Calculations on BiCuHfS4 (Imma) with GAM yield a calculated smallest direct gap of 0.839 eV.
Calculations on Si5C (P-6m2) (uniaxially strained by -3% along [1-100]) with DFT-HSE06 yield a density of states within about 0.4 eV of the Fermi level of 0.071 states/eV per atom, an energy relative to the unstrained cell of 8.686 meV/atom and a uniaxial stress, positive in tension of -5.266 GPa.
With DFT-r2SCAN, we obtain for AlB2PAs2 (Imm2) (+3.6% uniaxial strain along [010], other dimensions held) a mean distance to the nearest neighbour of 2.113 Å, a shortest distance from Al to its first shell of neighbours of 2.317 Å and a longest distance from Al to its first shell of neighbours of 2.478 Å.
Calculations on RuTaBaAs2 (I-4m2) with DFT-r2SCAN yield a density of states within about 0.2 eV of the Fermi level of 0.505 states/eV per atom, a Drude plasma energy (mean over directions) of 2.977 eV, a Drude plasma energy (in the basal plane) of 3.550 eV, a Drude plasma energy (along c) of 1.177 eV, a resistivity times mean free path, ρλ (mean over directions) of 21.18 10⁻¹⁶ Ω m² and a resistivity times mean free path, ρλ (in the basal plane) of 15.25 10⁻¹⁶ Ω m².
Calculations on Al2TeSe4 (I4/m) with PET-OMAD-S (machine-learned potential) yield a shear modulus (Hill average) of 22.06 GPa, a Young's modulus (Hill average) of 50.73 GPa, an elastic constant C11 of 47.05 GPa, an elastic constant C12 of -0.05 GPa, an elastic constant C13 of 13.86 GPa and an elastic constant C33 of 84.12 GPa.
Calculations on ZnMgSe2 (R-3m) with SG4 yield an elastic constant C33 of 133.5 GPa, an elastic constant C44 of 38.40 GPa, a Poisson's ratio (Hill average) of 0.275, a longitudinal speed of sound in a polycrystal of 4.876 km/s, a transverse speed of sound in a polycrystal of 2.719 km/s and an elastic Debye temperature of 336.8 K.
With DFT-PBEsol, we obtain for Al3Ni5 (Cmmm) a density of states within about 0.2 eV of the Fermi level of 0.416 states/eV per atom.
With DFT-HSE06, we obtain for Ag3NbS3Se (R3m) a calculated band gap of 2.5 eV.
With DFT-r2SCAN, we obtain for Hf2CN4 (P-3m1) (remark: without LO-TO splitting) a top optical phonon of 2145 cm-1.
With HSE06+D3(BJ), we obtain for TiZrSe4 (P2/m) ((100) in-plane biaxial strain of +3%) (remark: doubtful) a calculated smallest direct gap of 0.344 eV.
Calculations on SbSe5 (P2/m) with DFT-r2SCAN yield a volume of 25 Å³/atom.
With DFT-HSE06, we obtain for Cd3Zn3SeTe5 (P3m1) (at 1 GPa) a change in volume of -2.171 %.
With GFN1-xTB (tight binding), we obtain for GaPd8 (I4/mmm) a volume of 15 Å³/atom.
Calculations on BaPdZn2Si (I4mm) with DFT (LDA) yield a density of states within about 0.2 eV of the Fermi level of 0.465 states/eV per atom.
Calculations on Ga2AlAsO7 (Cm) with SevenNet-0 (machine-learned potential) yield a lowest optical phonon at the zone centre (negative if imaginary) of 31.05 cm⁻¹.
Calculations on Zn2LaSi2 (P4/mmm) (on the lattice of Mg2LaSi2) with DFT-r2SCAN (remark: doubtful) yield a resistivity times mean free path, ρλ (along c) of 23.08 10⁻¹⁶ Ω m².
Calculations on Ga7N2P4As (R3m) with GFN1-xTB (tight binding) yield a volume of 20 Å³/atom.
With GW (G0W0@HSE06), we obtain for CdNaRbS2 (I-4m2) a calculated band gap of 3.3 eV.
With PBEsol+D3, we obtain for magnesium sulfide (MgS) (P42/mnm) a volume of 23 Å³/atom. In experiments on MgS (Fm-3m), the volume is 17.61 Å³/atom (diffraction).
With r²SCAN+SOC, we obtain for rutile osmium dioxide (sheared by +5.4% between the [110] and [001] axes) a calculated band gap of 0.0 eV.
Calculations on Zn2Ag2Y (I4/mmm) ((110) in-plane biaxial strain of +2.4%) with WC yield a density of states within about 0.2 eV of the Fermi level of 0.536 states/eV per atom, an energy relative to the unstrained cell of 11.69 meV/atom and a mean in-plane stress, positive in tension of 4.051 GPa.
Calculations on Al4As3Bi (P-43m) with PBEsol+D3(BJ) yield a volume of 24 Å³/atom.
With DFT-r2SCAN, we obtain for Ca2Rh3Ni (R-3m) (+2% uniaxial strain along [1-100]) a lowest optical phonon at the zone centre (negative if imaginary) of 101.7 cm⁻¹.
Calculations on V3P (Pm-3n) with DFT (LDA) (remark: doubtful: the average over energy may be far from the value at the Fermi level itself, and can even change the other way) yield a density of states within about 0.2 eV of the Fermi level of 0.691 states/eV per atom.